First-principles data

According to PET-OMat-S (machine-learned potential), NbTa3P4 (space group C2) has a bulk modulus of 202 GPa.

Experimentally, CoFe (Pm-3m) has an ordered moment of 3 μB (B2, for Fe, ordered alloy, approximate value, polarised neutron diffraction). At the revPBE level, B2 CoFe shows a largest local spin magnetic moment μ_spin of 2.821 Bohr magnetons.

At the DFT (PBEsol) level, the (001) surface of NbTi2N3 (space group I4/mmm) (t_film = 19.2 Å) (remark: doubtful) shows an electron work function of 3.23 eV.

Experiment gives Ba0.5Sr0.5TiO3 (alloy, Pm-3m) an electronic permittivity of 5.48 (298 K, square of refractive index, film deposited at 50% OMR, refractive index squared) and a refractive index of 2.37 (film, at 600 nm, 298 K). According to DFT (PBEsol), BST 50/50 (space group Fm-3m) has an average ε_∞ of 6.579, a directionally averaged long-wavelength refractive index of 2.565 and a birefringence Δn (n_e − n_o) of 0.000.

At the DFT (PBEsol) level, In_Sn in Sn2SeTe (space group R-3m) (1-in-14 replacement) shows a substitution energy E_sub of 0.19 eV.

At the MACE-MPA-0 (machine-learned potential) level, NbWCr2N2 (space group P4/nmm) (remark: without LO-TO splitting) shows a highest-frequency Γ mode without LO–TO splitting of 560 cm⁻¹.

According to DFT (r2SCAN), N_S in cobalt sulfoantimonide (space group P213) (1-in-8 replacement) (remark: doubtful) has a substitution energy E_sub of 3.38 eV.

As measured, Ge2SSe (alloy, Pnma) has a band gap of 1.38 eV (polarised absorption and photoreflectance). At the DFT-LDA level, Ge2SSe (space group Pmn21) shows a theoretical widest band gap in the vicinity of the Fermi level of 0.779 eV and a theoretical electronic gap between occupied and empty levels of 0.779 eV.

At the PBE+SOC level, a 2D slab of ZrSeTe (space group P3m1) (1L) shows a N(E) within ~0.2 eV of E_F of 0.262 states/eV per atom.

According to PBE+D3(BJ), a sheet of PdTaNbS6 (space group Cm) (2 layers) has a theoretical band gap of 0.00 eV.

At the PW91 level, NiTi7Si8 (space group Cm) shows a theoretical electronic gap between occupied and empty levels of 0.000 eV.

In experiments on unstrained CaF2 (Fm-3m), the band gap is 11.8 eV. According to PBE0@PBE, calcium difluoride (space group I4/mmm) (at a (001) biaxial strain of +1.5%) has a theoretical widest band gap in the vicinity of the Fermi level of 10.07 eV and a theoretical electronic gap between occupied and empty levels of 10.07 eV.

According to DFT (PBE), a neutral As vacancy (site 4 of 4) in Al4PAs3 (space group Cm) (32-atom cell, from the pure elements) has an E_form of 3.95 eV.

According to PBE+D3(BJ), a 2D slab of niobium(IV) sulfide (space group P63mc) (1L) has a N(E) within ~0.2 eV of E_F of 0.598 states/eV per atom.

According to vdW-DF, the (11-20) surface of AlCu (space group R-3m) (5.6 Å film) has an electron work function of 3.96 eV.

At the PET-OMat-S (machine-learned potential) level, the (11-20) surface of AlInO3 (space group R3c) (t_film = 5.2 Å) shows a surface energy σ of 1.09 J m⁻².